HSEsol run on (110)-oriented Ti₂Al₃ surface in #83, d_slab = 4.4 Å finished: calculated electronic band gap = 0.00 eV
HSE06 run on (110)-oriented CaGaI₃ surface in #12, d_slab = 12.9 Å finished: ionization potential = 6.36 eV
AM05 run on K₂Li₄AsSb in #25, Ge incorporated on the Sb sublattice (Ge_Sb), 1 of 4 replaced (remark: doubtful: the moment doesn't fit the electron count, so bands are partly filled on this k-mesh) finished: net μ_spin per cell = 0.777 Bohr magnetons, largest single-site spin moment (m_max) = 0.175 Bohr magnetons
r²SCAN run on WMoSeTe₃, neutral W vacancy (V_W) in a sheet, 36 atoms per supercell (remark: doubtful) finished: electron work function = 4.79 eV
PBEsol run on Y3Au2Zn in P4/mmm, (110) surface, 10.1 Å film finished: γ_surf = 1.12 J m-2
r²SCAN run on HfPtAl in #190, neutral Hf vacancy (V_Hf), 36-atom simulation cell, with respect to the elemental phases finished: formation enthalpy = 3.38 eV
PET-OMat-S (machine-learned potential) run on Na₂Tl₃Br₅ in #12 finished: polycrystalline shear modulus in the Voigt-Reuss-Hill approximation = 7.40 GPa, E_VRH = 19.08 GPa, Poisson's ratio from the Hill-averaged bulk and shear moduli = 0.290, speed of sound (longitudinal, polycrystalline) = 2.208 km/s, transverse acoustic velocity vT in polycrystalline form = 1.200 km/s, θD from the mean sound velocity = 122.8 K
EAM (force field) run on PdAg3 in Pmmn, (100) surface, 9.3 Å film finished: γ_surf = 1.03 J m-2
r2SCAN+SOC run on (112̄0)-oriented KTO surface in #148, d_slab = 10.9 Å finished: γ_surf = 0.60 J m-2
r²SCAN run on Cu3Sn in I4/mmm, neutral Sn vacancy, 32-atom cell finished: average outward displacement of the defect's nearest neighbors = -0.104 Å, largest host-atom relaxation distance = 0.151 Å
r²SCAN run on willemite-type zinc germanate finished: total (electronic + ionic) dielectric constant = 7.9 [measured: static permittivity = 7.02 (polycrystal, infrared dispersion analysis)]
sX-LDA run on (100)-oriented BeCu₂Br₄ surface in #121, d_slab = 11.2 Å finished: ionization potential = 7.71 eV
optB88-vdW run on (010)-oriented CsRbTlSb surface in #44, d_slab = 6.2 Å finished: electron affinity = 1.51 eV
PBEsol run on Sc₆Ir₅ in #71 finished: θD from the mean sound velocity = 319.2 K
HSE06 run on (110)-oriented BaO₆Br₂ surface in #15, d_slab = 12.3 Å finished: calculated minimum direct band gap = 6.005 eV
LDA run on Al2SnI2Br4 in P1 finished: calculated electronic band gap = 2.19 eV